Calculated properties

## LiGaTaP3 (Ama2, no. 40)
PBEsol results
DOS within ~0.4 eV of E_F: 0.310 states/eV per atom

## HfZrTi2Cr8 (P3m1), on the lattice of HfZrTi2W8
PBE results
remark: doubtful
DOS within ~0.4 eV of E_F: 1.217 states/eV per atom
degree of spin polarisation around E_F: 1.84 %
maximum site-projected spin moment: 1.752 Bohr magnetons

## Ti5SnN6 (C2/m, no. 12)
r2SCAN results
DOS within ~0.4 eV of E_F: 0.431 states/eV per atom

## Hf2ZrC3 (P2/m, no. 10)
r2SCAN results
DOS within ~0.4 eV of E_F: 0.124 states/eV per atom

## LiHgB12 (P6/mmm, no. 191), in the unit cell of LiHgC12
RPBE results
remark: doubtful: it relaxed to a cell whose proportions differ from the given one's by over 8%
DOS within ~0.4 eV of E_F: 0.356 states/eV per atom

## FeCuIr4Se8 (F-43m, no. 216), +0.5% [001] uniaxial strain
PBE results
remark: not the ground state
DOS within ~0.4 eV of E_F: 0.488 states/eV per atom
degree of spin polarisation around E_F: -15.64 %
maximum site-projected spin moment: 3.004 Bohr magnetons
strain energy per atom: 0.157 meV/atom
uniaxial stress (tension positive): 0.495 GPa

## WV3O8 (Pmmm, no. 47)
LAK results
DOS within ~0.4 eV of E_F: 0.346 states/eV per atom
degree of spin polarisation around E_F: 87.30 %
maximum site-projected spin moment: 1.654 Bohr magnetons

## TaW3Si8 (I4/mmm)
PBEsol results
DOS within ~0.4 eV of E_F: 0.230 states/eV per atom

## Ba2FeNbO6 (P4/mmm, no. 123), ferromagnetic
LDA results
DOS within ~0.4 eV of E_F: 0.227 states/eV per atom
degree of spin polarisation around E_F: -40.93 %
maximum site-projected spin moment: 3.254 Bohr magnetons

## WMoSi4 (Cmme), +1% biaxial strain in the (010) plane
PBEsol results
DOS within ~0.4 eV of E_F: 0.119 states/eV per atom
strain energy per atom: 4.091 meV/atom
mean in-plane stress σ_∥ (positive = tensile): 4.916 GPa

## ferberite (FeWO4) (P2/c, no. 13), ferromagnetic
r2SCAN results
DOS within ~0.4 eV of E_F: 0.407 states/eV per atom
degree of spin polarisation around E_F: -99.40 %
maximum site-projected spin moment: 3.715 Bohr magnetons
experimental value: FeWO4 (P2/c): ordered moment = 4.75 μB (for Fe, 30 K, neutron powder diffraction)

## Sn4S3SeTe4 (P3m1, no. 156)
LDA results
remark: doubtful: the average over energy may be far from the value at the Fermi level itself, and can even change the other way
DOS within ~0.4 eV of E_F: 0.393 states/eV per atom

## TaNb4VN6 (P-6, no. 174), -1% [1-100] uniaxial strain
LDA results
DOS within ~0.4 eV of E_F: 0.236 states/eV per atom

## HfNbO4 (I41md, no. 109)
optB86b-vdW results
DOS within ~0.4 eV of E_F: 0.517 states/eV per atom

## thiospinel CuTi2S4 (Fd-3m, no. 227), +1% equibiaxial strain in (001)
PBE results
remark: doubtful
DOS within ~0.4 eV of E_F: 0.484 states/eV per atom

## Ag3CuAl8 (C222, no. 21), +1.6% equibiaxial strain in (001)
r2SCAN results
DOS within ~0.4 eV of E_F: 0.313 states/eV per atom
mean in-plane stress σ_∥ (positive = tensile): 2.039 GPa

## WMo7N8 (P-6m2), -0.5% uniaxial strain along [0001]
PBEsol results
DOS within ~0.4 eV of E_F: 0.392 states/eV per atom
strain energy per atom: 0.572 meV/atom
uniaxial stress (tension positive): -3.605 GPa

## ordered FeSn0.25Ge1.75 (Amm2, no. 38), -2% equibiaxial strain in (100)
PBEsol results
DOS within ~0.4 eV of E_F: 0.611 states/eV per atom
degree of spin polarisation around E_F: -34.48 %
maximum site-projected spin moment: 1.075 Bohr magnetons
strain energy per atom: 10.80 meV/atom
mean in-plane stress σ_∥ (positive = tensile): -5.917 GPa

## Ta3AlC2 (P63/mmc), +2.4% biaxial strain in the (0001) plane
r2SCAN results
DOS within ~0.4 eV of E_F: 0.241 states/eV per atom
strain energy per atom: 22.18 meV/atom
mean in-plane stress σ_∥ (positive = tensile): 10.31 GPa

## TaSi5C6 (P3m1, no. 156)
GFN1-xTB (tight binding) results
DOS within ~0.4 eV of E_F: 0.228 states/eV per atom
modulus of rigidity (Hill average): 102.0 GPa
Hill Young's modulus E_H: 259.2 GPa
stiffness matrix element C11: 350.5 GPa
stiffness matrix element C12: 124.0 GPa
stiffness matrix element C13: 87.74 GPa

## W5MoN6 (P-6m2, no. 187), at p = 20 GPa
LDA results
DOS within ~0.4 eV of E_F: 0.464 states/eV per atom

## TiTaNbN3 (Pmm2), +2% uniaxial strain along [001]
PBEsol results
DOS within ~0.4 eV of E_F: 0.431 states/eV per atom
strain energy per atom: 5.768 meV/atom
uniaxial stress (tension positive): 9.358 GPa

## TlTi5Se8 (C2/m, no. 12)
r2SCAN results
DOS within ~0.4 eV of E_F: 0.684 states/eV per atom

## CrTiCN (Cm, no. 8), +1.2% [010] uniaxial strain
revPBE results
DOS within ~0.4 eV of E_F: 0.271 states/eV per atom
maximum site-projected spin moment: 1.920 Bohr magnetons